Computed values

## VSn3S6Se2 (P2/m), (001) in-plane biaxial strain of -1.6%
PBE+D3(BJ) results
volume: 21.7 Å³/atom

## B2 PdMn (Pm-3m)
PBE results
volume: 15.0 Å³/atom
experiment: volume = 15.63 Å³/atom (diffraction)

## Bi2SSeTe, freestanding sheet
PBE results
remark: doubtful
electron affinity: 5.11 eV

## In4Sb3P (P-43m)
MACE-MPA-0 (machine-learned potential) results
remark: without LO-TO splitting
highest zone-center phonon: 271 cm-1